Simulation summary

According to DFT-r2SCAN, Fe3Ta2Zr (P4/mmm, no. 123) has a density of states within about 0.2 eV of the Fermi energy of 0.643 states/eV per atom, a degree of spin polarisation around E_F of 35.16 %, a G_H of 76.47 GPa, a Young's modulus (Voigt–Reuss–Hill average) of 199.6 GPa, an elastic constant C11 of 303.9 GPa and an elastic constant C12 of 106.2 GPa.
At the rev-vdW-DF2 level, BiSbSe2Te (R-3m) shows a ΔH_f of -0.2 eV/atom.
At the DFT-HSE06 level, wolfram shows a volume of 16 Å³ per atom. Experiment gives it a volume of 15.85 Å³/atom (diffraction).
At the DFT (LDA) level, AlNiCl6 (C2/m, no. 12) (+3% biaxial strain parallel to (100)) shows a magnetic moment per atom of 0.1 μ_B/atom.